Calculated properties

We ran BLYP on AlTi (P-6m2, no. 187) and found that its density of states N(E) averaged over approximately EF ± 0.2 eV is 1.299 states/eV per atom and its ⟨vF⟩ is 2.788 10⁵ m/s. We ran DFT (PBEsol) on Si4Sn (Cm, no. 8) and found that its cell parameter a is 6.920 Å, its lattice parameter b is 3.998 Å and its lattice constant c is 16.52 Å. We ran DFT (PBE) on the (11-20) surface of HfZrC2 (R-3m) (8.3 Å film) and found that its workfunction is 3.65 eV. We ran DFT (PBE) on W (Im-3m, no. 229) and found that its density of states N(E) averaged over approximately EF ± 0.2 eV is 0.446 states/eV per atom and its ⟨vF⟩ is 8.032 10⁵ m/s. When a (100)-oriented surface of InTe (C2/m, no. 12) (11.5 Å thin film) is calculated with HSEsol, the workfunction is 4.50 eV. When Sn (I4/mmm, no. 139) is calculated with MACE-MPA-0 (machine-learned potential), the C44 is 15.75 GPa. When a (11-20)-oriented surface of rhombohedral Al4C3 (6.7 Å thin film) is calculated with DFT (PBEsol), the EA is 3.37 eV. When a lithium substitutional on magnesium (LiMg) in Mg3Sc (Pm-3m, no. 221) (substitution level 1/24) is calculated with DFT (PBE) (remark: doubtful: it includes the strain energy of another functional's geometry), the substitutional energy is 0.32 eV. When a free-standing 2D crystal of γ-InSe (R3m, no. 160) (thickness of 3 layers) is calculated with PBEsol+D3(BJ), the EA is 4.58 eV. Experiment gives InSe (layered, R3m) an electron affinity of 4.45 eV (few layers). When a neutral titanium vacancy (VTi) in O2Ti-II (supercell of 24 atoms, under oxygen-rich conditions) is calculated with r2SCAN meta-GGA, the formation energy is 5.94 eV. When C3Si5 (P-43m, no. 215) is calculated with DFT-LDA, the computed electronic band gap is 0.00 eV. We ran DFT (PBE) on a neutral silver vacancy (VAg) in AgLaO2 (P63/mmc, no. 194) (32 atoms per supercell) and found that its net spin magnetization integrated over the cell is 0.934 μB and its maximum local spin moment is 0.093 μB. We ran PET-OMAD-S (machine-learned potential) on SSeSn2Te2 (P2/m, no. 10) (remark: doubtful: it includes the strain energy of another functional's geometry) and found that its enthalpy of formation is -0.21 eV atom⁻¹. We ran r2SCAN meta-GGA on a free-standing 2D crystal of HfSe8Ta2Zr and found that its workfunction is 4.93 eV. We ran PBEsol+D3(BJ) on a (0001)-oriented surface of 4H diamond (C) (P63/mmc, no. 194) (16.5-Å-thick slab passivated with hydrogen) and found that its E_vac − E_VBM is 3.16 eV. When a (001)-oriented surface of CoNiSi2 (P21, no. 4) (13.3 Å thin film) is calculated with DFT-LDA (remark: doubtful: it includes the strain energy of another functional's geometry), the surface energy per unit area is 1.62 J/m^2. When Pd3Zn (P63/mmc, no. 194) is calculated with PET-OMAD-S (machine-learned potential), the average volume per atom is 14.2 A^3/atom. When HfNb3Al2C2 (P3m1) is calculated with PET-OMAD-S (machine-learned potential), the enthalpy of formation is -0.61 eV atom⁻¹. We ran DFT (PBE) on a sheet of Y4C4I3Br and found that its enthalpy of formation is -1.04 eV atom⁻¹. When AlN3ScY (P3m1, no. 156) is calculated with DFT (PBEsol), the cell parameter a is 3.180 Å, the lattice constant c is 7.704 Å, the ρ is 4.992 g/cm3, the mean distance to the closest neighbouring atom is 2.210 Å and the shortest interatomic distance is 2.142 Å. When Hf3Si8Ti (C222, no. 21) is calculated with PET-OMat-S (machine-learned potential), the bulk elastic modulus is 132 GPa. We ran PET-OMat-S (machine-learned potential) on Fe7Zn (R-3m, no. 166) (near configuration) and found that its binding energy Eb of the defect pair (negative for attraction) is -0.185 eV. When a (11-20)-oriented surface of CoFe2Mn (P3m1, no. 156) (7.3 Å thin film) is calculated with PET-OMat-S (machine-learned potential), the surface energy per unit area is 2.73 J/m^2. We ran PBE+D3(BJ) on a scandium substitutional on tungsten (ScW) in MoS2Se2W (P-6m2, no. 187) (substitution level 1/4) and found that its computed max. energy gap near EF is 0.238 eV and its computed gap between the highest occupied and lowest unoccupied levels is 0.000 eV. Measurements on MoS2Se2W (alloy, P63/mmc) find an optical gap of 1.74 eV (nanostructure, UV-Vis absorbance).